Compound & Space group & Case & Theory & Remark & Cell volume per atom [Å^3/atom] & experiment \\
\hline
CaMg2Ni2 & I4/mmm & - & LDA & - & 17.8 & - \\
Al2PSb & R3m & +0.75% uniaxial strain along [0001] & HSE06 & - & 24.8 & - \\
Nb2Mn3Si & R-3m & - & r2SCAN & - & 13.6 & - \\
In2Te3 & I41md & - & PET-OMAD-S (machine-learned potential) & - & 40.6 & In2Te3 (F-43m): volume 35.18 Å³/atom (diffraction) \\
tetragonal Zr$_{8}$LiPdAg$_{2}$ & I4/mmm & - & HSE06 & - & 20.9 & - \\
LuDyO4 & Cm & - & PBEsol & - & 12.3 & - \\
B11 TiAg & P4/nmm & +2.4% uniaxial strain along [110] & PBEsol & - & 16.7 & unstrained TiAg (P4/mmm): volume 17.17 Å³/atom (diffraction) \\
tetragonal Hf$_{2}$NbTe$_{2}$ & I4/mmm & - & optB88-vdW & - & 25.1 & - \\
tetragonal BaSrCa$_{2}$P$_{2}$O & I4mm & [001] axis strained uniaxially by -0.5% & HISS & - & 24.4 & - \\
orthorhombic ZrIrCu & Cmcm & at 10 GPa & SevenNet-0 (machine-learned potential) & - & 15.7 & - \\
thortveitite-type In2Ge2O7 & C2/m & - & r2SCAN & - & 13.0 & volume 12.73 Å³/atom (300 K, diffraction) \\
rhombohedral CoPt$_{2}$NiSi$_{2}$ & R3m & - & optB88-vdW & - & 14.1 & - \\
cubic zinc oxide & F$\bar{4}$3m & -1.6% (110) biaxial strain & Tersoff (force field) & - & 11.7 & unstrained ZnO (P63mc): volume 11.90 Å³/atom (293 K, diffraction) \\
hexagonal SrMg$_{5}$ & P6/mmm & - & HSE06 & - & 28.1 & - \\
Al₂SeSTe & Cc & - & vdW-DF3-opt1 & - & 26.4 & - \\
orthorhombic Ti$_{2}$NiB$_{2}$ & Cmmm & - & HSE06 & - & 10.4 & - \\
trigonal PbGe$_{3}$C$_{2}$ & P3m1 & at 5 GPa & HSE06 & - & 16.8 & - \\
monoclinic ZnTeO$_{4}$ & P2/c & at 12 GPa & PET-OMat-S+D3(BJ) (machine-learned potential) & - & 10.6 & - \\
trigonal phosphorus & P$\bar{3}$m1 & - & r²SCAN+D3(BJ) & - & 21.2 & P (Cmce): volume 19.03 Å³/atom (293 K, diffraction) \\
tetragonal Ti$_{3}$Au$_{2}$Pb & P4/mmm & - & HSE06 & - & 19.0 & - \\
Sc4Zr2In2ON & I4/mmm & - & r2SCAN & - & 17.8 & - \\
In3TiAl2Sb6 & Pmm2 & - & HSE06 & - & 32.7 & - \\
cubic ZrAuAl & F$\bar{4}$3m & +2% (001) biaxial strain & r2SCAN & - & 21.2 & - \\
CsBiN & C2/m & -1% biaxial strain in the (010) plane & r2SCAN & - & 37.5 & - \\
tetrarooseveltite (bismuth arsenate) & - & - & r2SCAN & - & 12.7 & volume 12.58 Å³/atom (diffraction) \\
K2NiF4-type dicalcium silicate & - & +2% (100) biaxial strain & BEEF-vdW & - & 11.3 & unstrained Ca2SiO4 (P21/c): volume 12.32 Å³/atom (diffraction) \\
SrRu2S4O2 & C2 & -1% biaxial strain in the (001) plane & MACE-MPA-0 (machine-learned potential) & doubtful: it relaxed to a cell whose proportions differ from the given one's by over 8% & 19.1 & - \\
tetragonal Zr$_{5}$Zn & P4/mmm & - & HISS & - & 22.2 & - \\
tetragonal PdAuZn & I4mm & +0.75% (001) biaxial strain & MS-PBEl & - & 15.1 & - \\
trigonal Al$_{6}$P$_{2}$AsSb$_{3}$ & P3m1 & -3% (11$\bar{2}$0) biaxial strain & optB88-vdW & - & 24.7 & - \\
orthorhombic NbNiB$_{4}$ & Cmmm & - & PET-OMat-S (machine-learned potential) & - & 8.6 & - \\
rhombohedral Lu$_{2}$CoNi$_{3}$ & R$\bar{3}$m & - & PET-OMat-S (machine-learned potential) & - & 14.5 & - \\